{"formula": "LiInSnP2S", "sg": "Pca21", "xc": "G0W0 with the Wannier-Mott model (from r²SCAN)", "remark": "with the binding by the Wannier-Mott model", "theoretical G0W0+BSE optical gap [eV]": 2.38, "energy of the lowest-lying direct excitonic state at the G₀W₀+BSE level [eV]": 2.38}
{"formula": "Ba3SrY2Sb2O12", "sg": "R3", "xc": "G0W0 with the Bethe-Salpeter equation (from r²SCAN)", "theoretical G0W0+BSE optical gap [eV]": 5.85, "theoretical electron–hole binding energy counted in the optical gap E_opt [eV]": 0.60}
{"formula": "LiLuScTaO6", "sg": "Pm", "xc": "G0W0 with the Bethe-Salpeter equation (from r²SCAN)", "theoretical G0W0+BSE optical gap [eV]": 5.69, "energy of the lowest-lying direct excitonic state at the G₀W₀+BSE level [eV]": 5.69, "theoretical electron–hole binding energy counted in the optical gap E_opt [eV]": 0.65}
{"formula": "wurtzite magnesium telluride", "sg": "P63mc", "xc": "G0W0 with the Wannier-Mott model (from r²SCAN)", "remark": "with the binding by the Wannier-Mott model", "theoretical G0W0+BSE optical gap [eV]": 4.06, "energy of the lowest-lying direct excitonic state at the G₀W₀+BSE level [eV]": 4.06, "expt.": "band gap = 3.49 eV (β, wurtzite, direct)"}
{"formula": "calcium metaplumbate (CaPbO3)", "sg": "Pnma", "xc": "G0W0 with the Wannier-Mott model (from r²SCAN)", "remark": "with the binding by the Wannier-Mott model", "theoretical G0W0+BSE optical gap [eV]": 1.78}
{"formula": "Ag2GeS3", "sg": "Cmc21", "xc": "G0W0 with the Wannier-Mott model (from r²SCAN)", "remark": "estimated for the indirect exciton, with the direct one at 1.75 eV, and with the binding by the Wannier-Mott model", "theoretical G0W0+BSE optical gap [eV]": 1.63, "expt.": "band gap = 1.98 eV (optical absorption edge)"}
{"formula": "W2O5I2", "sg": "C2/c", "xc": "G0W0 with the Wannier-Mott model (from r²SCAN)", "remark": "estimated for the indirect exciton, with the direct one at 1.01 eV, and with the binding by the Wannier-Mott model", "theoretical G0W0+BSE optical gap [eV]": 0.91}